At the DFT-r2SCAN level, Ge$_3$O$_8$Pb in C2/m (-1.6% uniaxial strain along [010]) shows a mean atomic volume of 10.4 A^3/atom. At the DFT-PBEsol level, MoCr2C in Cmcm (-0.75% uniaxial strain along [100]) shows a mean atomic volume of 10.3 A^3/atom. At the DFT-HSE06 level, Ba2SO in Cc shows a mean atomic volume of 28.9 A^3/atom. According to EAM (force field), hcp magnesium in P6$_3$/mmc has a mean atomic volume of 22.8 A^3/atom. In the lab, Mg (P63/mmc) shows a volume of 23.79 Å³/atom (diffraction). At the DFT-HSE06 level, AsCuLiRb in P2$_1$/m (+1% biaxial strain in the (001) plane) shows a mean atomic volume of 26.3 A^3/atom. According to DFT-HSE06, InS$_2$Sb in C2/m has a mean atomic volume of 26.7 A^3/atom. According to DFT-PBEsol, Ca$_2$CuRh$_3$ in R$\bar{3}$m has a mean atomic volume of 17.0 A^3/atom. At the r2SCAN-L level, Br$_2$ClCs$_3$ in P$\bar{3}$m1 shows a mean atomic volume of 45.7 A^3/atom. At the PET-OMat-S (machine-learned potential) level, Os$_4$Pd$_5$ in I4/mmm shows a mean atomic volume of 14.9 A^3/atom. According to DFT-PBEsol, TaP in Cmcm (+1% biaxial strain in the (001) plane) has a mean atomic volume of 15.1 A^3/atom. According to DFT-HSE06, FePt$_3$ in I4/mmm (+1.5% biaxial strain in the (001) plane) (remark: doubtful) has a mean atomic volume of 14.9 A^3/atom. When unstrained FePt3 (Pm-3m) is measured, the volume is 14.42 Å³/atom (diffraction). According to DFT-PBEsol, CdHg$_3$S$_4$ in P$\bar{4}$3m (-1.5% biaxial strain in the (110) plane) has a mean atomic volume of 25.0 A^3/atom. According to DFT-PBEsol, Ba1 Ni1 O5 Yb2 in Immm, orthorhombic (+0.75% uniaxial strain along [001]) (remark: doubtful) has a mean atomic volume of 12.8 A^3/atom. When unstrained Ba1 Ni1 O5 Yb2 (Immm) is measured, the volume is 13.11 Å³/atom (diffraction). According to DFT-r2SCAN, GaN$_2$Sc in Cm has a mean atomic volume of 10.5 A^3/atom. At the CHGNet 0.3.0 (machine-learned potential) level, silver tantalate (AgTaO$_3$) in C2/m (at 6 GPa) shows a mean atomic volume of 13.0 A^3/atom. As measured, AgTaO3 (R3c) at ambient pressure has a volume of 12.10 Å³/atom (diffraction). At the rev-vdW-DF2 level, Se$_8$V$_3$Zr in R$\bar{3}$m shows a mean atomic volume of 21.6 A^3/atom. According to DFT-r2SCAN, SnZr$_2$ in I4/mcm has a mean atomic volume of 22.9 A^3/atom. At the DFT-PBEsol level, IrMn in P4/mmm shows a mean atomic volume of 12.7 A^3/atom. Measurements on it find a volume of 13.53 Å³/atom (diffraction). At the DFT-PBEsol level, HfPdSb in P$\bar{6}$2m shows a mean atomic volume of 19.0 A^3/atom. According to DFT-r2SCAN, brownmillerite barium indate (-1% biaxial strain in the (001) plane) has a mean atomic volume of 16.9 A^3/atom. In experiments on unstrained Ba2In2O5 (Ima2), the volume is 16.97 Å³/atom (diffraction). At the DFT-r2SCAN level, Hg$_4$Mg$_3$Se$_7$ in R3m (R3m order with 43% unlike pairs) shows a mean atomic volume of 28.1 A^3/atom. At the PET-OMat-S (machine-learned potential) level, Ga4AlN2As3 in R3m shows a mean atomic volume of 18.3 A^3/atom. At the SevenNet-l3i5 (machine-learned potential) level, BrCl$_2$Li$_2$Rb in Immm (-1.6% uniaxial strain along [010]) shows a mean atomic volume of 25.3 A^3/atom. At the DFT-r2SCAN level, CoYZn$_4$ in F$\bar{4}$3m shows a mean atomic volume of 15.2 A^3/atom.